Calculated properties

Formula, Symmetry, Case, Theory, Remark, Result, expt.
ordered Ga0.5In0.5Sb, P3m1, "Si substitutional on Ga, Si doping level: 25%", DFT-PBE, -, electronic density of states near the Fermi level (within about 0.4 eV) 0.191 states/eV per atom, -
ordered In0.8Al0.2Sb(100) surface, Imm2, 9.1 Å thin film, DFT-PBEsol, -, surface energy per unit area 0.47 J/m², -
MoGeSi(001) surface, Cmcm, 4.6 Å thin film, DFT-PBE, -, mean nearest-neighbour distance 2.546 angstrom; slab thickness d between the centres of the outermost atoms 2.692 angstrom; smallest interatomic separation 2.500 angstrom, -
BaCr2As2, I4/mmm, "(101) surface, 3.8 Å film", DFT-PBEsol, not the ground state, electronic density of states near the Fermi level (within about 0.2 eV) 0.399 states/eV per atom, -
Na3VO4, I-42m, "Hf substituting for V, under +2.4% of biaxial strain in the (001) plane, 1 in 4", DFT-PBEsol, -, total spin magnetic moment of the cell 1 μ_B; maximum local spin moment 0.169 μ_B, -
CrAsBr, R3m, "Si substitutional on As (site 2 of 2), Si doping level: 25%", DFT-PBEsol, -, total spin magnetic moment of the cell 8.986 μ_B; maximum local spin moment 2.375 μ_B, -
ScAlO3, R3c, -, r2SCAN+D3(BJ), -, atomic volume 9.7 Å^3/atom, "ScAlO3 (Pnma): volume 9.30 Å³/atom (293 K, diffraction)"
ordered Ge1.5Si1.5N4, Imm2, "Al substitutional on Si (6-fold site), 1/6 substitution", DFT-PBEsol, -, a 5.663 angstrom; lattice parameter b 5.677 angstrom; lattice parameter c 8.019 angstrom; mean dopant–neighbour distance over the 6 closest atoms 1.984 angstrom; change in cell volume per atom 1.116 %, -